Simulation summary

L12 NbRu3 [Pm-3m, no. 221], 7.5 GPa by r²SCAN+rVV10 → theoretical band gap 0.00 eV [experiment: NbRu3 (phase not stated) at ambient pressure: band gap 0 eV (a metal, no gap)]
Cu6Sn5 [C2/c] by PET-MAD-S 1.6 (machine-learned potential) → volume 17.7 Å³ per atom [experiment: volume 17.78 Å³/atom (diffraction)]
Ge9Si2C5 [Pm, no. 6], 4 GPa by GGA-PBEsol (remark: doubtful) → longest distance from Ge to its first shell of neighbours 3.000 Å
Ta3NbN4O4 [Cm, no. 8], (001) plane strained biaxially by +3% by r2SCAN meta-GGA (remark: doubtful) → hole mass (harmonic mean over directions) 2.155 m_e, energy relative to the unstrained cell 33.51 meV/atom
PbCdSeTe [R3m, no. 160], in the PbHgSeTe lattice by GGA-PBEsol → mean distance to the nearest neighbour 2.950 Å, mean distance from the Cd site to its 6 nearest neighbours 2.937 Å
barium copper iron arsenide (BaCuFeAs2) [F222, no. 22] by RPBE (remark: doubtful: it includes the strain energy of another functional's geometry) → energy of formation -0.56 eV per atom
Cu3CSe [Pmmm, no. 47], +1.5% axial strain in the [100] direction by GGA-PBE → density of states within about 0.2 eV of the Fermi level 0.813 states/eV per atom, energy relative to the unstrained cell 0.813 meV/atom, uniaxial stress, positive in tension 1.053 GPa
zirconium niobium nitride (Zr2Nb3N5) [R-3m, no. 166], 20 GPa by GGA-PBEsol → lattice constant a 3.090 Å, lattice constant c 37.60 Å, density 8.510 g/cm³, mean distance to the nearest neighbour 2.172 Å
molybdenum rhenium sulfide (MoReS4), two-dimensional structure by DFT-LDA → theoretical band gap 0.00 eV
rhodium oxide (Rh2O3) [R-3c, no. 167], (0001) plane strained biaxially by +1.6% by GGA-PBE → lowest optical phonon at the zone centre (negative if imaginary) 186.0 cm⁻¹
indium germanide (In3Ge2) [R-3m, no. 166] by optB88-vdW → density of states within about 0.2 eV of the Fermi level 0.474 states/eV per atom
In2BSbAs2 [Imm2, no. 44] by GLLB-SC → theoretical smallest direct gap 0.315 eV
yttrium aluminum silicide (YAl2Si2) [P-3m1, no. 164], 2 GPa by GGA-PBEsol → change in volume -2.248 %
magnesium indium aluminum oxide (MgInAlO4) [R3m, no. 160] by SevenNet-0 (machine-learned potential) → shear modulus (Hill average) 58.14 GPa, Young's modulus (Hill average) 154.8 GPa, elastic constant C11 229.2 GPa, elastic constant C12 123.7 GPa, elastic constant C13 107.0 GPa, elastic constant C33 240.1 GPa
cubic CaZrO3 [Pm-3m, no. 221] by LAK (remark: doubtful) → hole mass (harmonic mean over directions) 1.327 m_e
Hf2PtGa [Pmmm] by GGA-PBEsol → density 14.76 g/cm³, mean distance to the nearest neighbour 2.872 Å, lattice constant a 3.039 Å, lattice constant b 3.859 Å, lattice constant c 5.966 Å, mean distance from the Hf site to its 12 nearest neighbours 2.919 Å
bismuth iron aluminum oxide (Bi2FeAlO6) [R-3, no. 148], +2% (0001) biaxial strain, out-of-plane dimension fixed by GGA-PBEsol → net moment 0.50 μB per atom
sodium tin phosphide (NaSnP) [P63mc, no. 186], (10-10) plane strained biaxially by +3% by GGA-PBE (remark: without LO-TO splitting) → top optical phonon 301 cm⁻¹
calcium chromium oxide (Ca2Cr2O5) [Pbam, no. 55], +2% (001) biaxial strain, out-of-plane dimension fixed by HSE06 hybrid DFT (remark: not the ground state) → net moment 0.67 μB per atom
ordered Mg0.25Zn0.75O [P3m1, no. 156], (0001) plane strained biaxially by -2% by PW91 → theoretical band gap 1.23 eV [experiment: Mg0.25Zn0.75O (alloy, P63mc): band gap 3.83 eV (film, optical absorption)]
SnGe3Si2N8 [Pm, no. 6], (001) plane strained biaxially by -1.6% by HSE06@PBE → theoretical smallest direct gap 3.611 eV
ZrSi3O8 [Pm, no. 6] by GGA-PBE → mean distance from the Si site to its 5 nearest neighbours 1.748 Å
Sb2Se2Te, two-dimensional structure, biaxially strained in plane by -1.6% by PBE+D3(BJ) (remark: doubtful) → ionization potential 5.18 eV
ordered W0.5Mo0.5Te2, two-dimensional structure, uniaxial strain of -0.75% in the sheet plane, transverse to the shortest primitive vector by GGA-PBEsol → lattice constant a 3.499 Å, lattice constant b 6.007 Å, mean distance to the nearest neighbour 2.703 Å, height between the outermost atoms 3.622 Å, shortest distance from W to its first shell of neighbours 2.704 Å, longest distance from W to its first shell of neighbours 2.711 Å
manganese gallium selenide (MnGa2Se4) [I-42m, no. 121] by HSE06 hybrid DFT → theoretical band gap 1.80 eV [experiment: MnGa2Se4 (I-4): band gap 2.5 eV (single crystal, 298 K, optical absorption edge)]
tetragonal SnO by PBE+D3 → lowest optical phonon at the zone centre (negative if imaginary) 106.6 cm⁻¹
ZrWO5 [Pm], -1.5% biaxial strain in the (100) plane by HSE06@PBE → theoretical smallest direct gap 3.270 eV
titanium niobium nitride (TiNbN2) [P-6m2, no. 187], +3% axial strain in the [0001] direction by optB88-vdW → volume 10.4 Å³ per atom
PbNbCSn [P3m1, no. 156] by PET-OMat-S (machine-learned potential) (remark: without LO-TO splitting) → top optical phonon 626 cm⁻¹
ordered Sc0.75In0.25N [Cmmm, no. 65] by r2SCAN meta-GGA → density 5.386 g/cm³, mean distance to the nearest neighbour 2.251 Å
delafossite CuInO2 [R-3m], -1.6% biaxial strain in the (11-20) plane by PBEsol+D3 (remark: without LO-TO splitting) → top optical phonon 692 cm⁻¹ [experiment: unstrained CuInO2 (3-layer polytype, R-3m): highest zone-centre phonon 678 cm⁻¹ (powder, Raman)]
intermetallic Fe2PtPd [I4/mmm, no. 139] by r2SCAN meta-GGA → net moment 1.80 μB per atom